- SnCd₂S₂Te (#156): DFT (PBEsol) formation enthalpy -0.41 eV/atom
- Ag₃Ti₃Hf₃Hg₂Mg (#35), -0.5% uniaxial strain parallel to [010]: r2SCAN meta-GGA distance from Mg to its farthest first-shell neighbor 3.128 angstrom, average strain perpendicular to the loading direction 0.197 %
- As₂S₃ (#2), biaxially strained by -1% in the (001) plane: HSE06+D3 calculated E_g (direct) 3.025 eV, E(ε) − E(0) 0.972 meV per atom, average in-plane stress (tensile positive) -0.519 GPa; vs experiment: unstrained As2S3 (phase not stated): smallest direct gap 2.8 eV (single crystal, absorption)
- BaTiO3 (Amm2): DFT (PBEsol) lattice parameter a 3.955 angstrom, b-axis length 5.654 angstrom, unit cell dimension c 5.671 angstrom, volumetric mass density 6.107 g/cm^3, average nearest-neighbor distance ⟨d_NN⟩ 2.072 angstrom; vs experiment: a = 3.983, b = 5.675, c = 5.695 Å (diffraction, on the paper's own axes); BaTiO3 (P4mm): density 6.04 g/cm³
- Au2SnSb (Pmc21): PET-OMat-S (machine-learned potential) formation enthalpy -0.12 eV/atom
- Ga₂CuTe₄ (#42): r2SCAN meta-GGA lattice parameter a 8.153 angstrom, b-axis length 8.153 angstrom, unit cell dimension c 12.39 angstrom, volumetric mass density 5.753 g/cm^3, average nearest-neighbor distance ⟨d_NN⟩ 2.592 angstrom
- ZrSi₂ (#180): r²SCAN+SOC DOS within ~0.2 eV of E_F 0.387 states/eV per atom
- C₁₆H₈F₄I₂N₂O₂ (#2): r²SCAN+D3(BJ) harmonic average of the effective mass of holes over crystal directions 1.651 mₑ
- KCO₂H (#63), biaxially strained by +1% in the (100) plane: r²SCANh (remark: doubtful: the result may owe much to the strain of another method's geometry) lowest photon energy hν with α ≥ 10 μm⁻¹ 7.035 eV
- VInCaF₆ (#149), -1% uniaxial strain parallel to [0001]: HSE06 hybrid DFT average strain perpendicular to the loading direction 0.373 %
- Co5Ga3 (Cmmm): PET-OMat-S (machine-learned potential) formation enthalpy -0.18 eV/atom
- RhCoZrMg (#111), using the MgZrRuRh cell parameters: DFT-LDA calculated energy gap 0.00 eV
- TlK₂CsCl₄ (#10), biaxially strained by +1.5% in the (010) plane: HSE06+BSE E_b^exc of the direct-exciton ground state 1.163 eV, energy of the lowest optically active exciton 3.860 eV, lowest photon energy hν with α ≥ 10 μm⁻¹ 3.735 eV, spectral reflectance at 589 nm 9.939 %, refractive index at 589 nm 1.921
- Pb₃Sn₃S₂Te₄ (#6), -0.5% uniaxial strain parallel to [100]: N12 E(ε) − E(0) 0.106 meV per atom, uniaxial stress (+ tensile, − compressive) -0.194 GPa
- Pb4SrTe5 (R-3m), +1.6% biaxial strain in the (0001) plane, other dimensions held: HSE06 hybrid DFT calculated E_g (direct) 1.504 eV
- VCs₂Br₄I₂ (#139): r2SCAN meta-GGA (remark: doubtful: the cells may be in different spin or electronic states, so their differences needn't come from the stated change) DOS within ~0.2 eV of E_F 0.655 states/eV per atom
- Co₄Pd (#87): DFT (PBEsol) formation enthalpy 0.07 eV/atom
- LuSF (R-3m), +3.38% shear strain between [0001] and [11-20]: r2SCAN meta-GGA average nearest-neighbor distance ⟨d_NN⟩ 2.477 angstrom, min. S–1NN distance 2.669 angstrom, distance from S to its farthest first-shell neighbor 2.703 angstrom
- NaYCo4O8 (F-43m): DFT (PBEsol) formation enthalpy -1.59 eV/atom
- IrTa₉ (#12), +1% uniaxial strain parallel to [010]: DFT (PBEsol) DOS within ~0.2 eV of E_F 0.901 states/eV per atom, E(ε) − E(0) 0.976 meV per atom, uniaxial stress (+ tensile, − compressive) 1.933 GPa
- Al₃ZnNb₂ (#166): HSE06 hybrid DFT calculated energy gap 0.00 eV
- YIr2Zn3 (P6/mmm): HSE12s+SOC calculated energy gap 0.00 eV
- CrVO₂ (#166), parallel magnetic moments: HSE06 hybrid DFT total magnetic moment per atom 0.45 μ_B/atom
- TaPbO₃ (#221): SevenNet-0 (machine-learned potential) formation enthalpy -2.07 eV/atom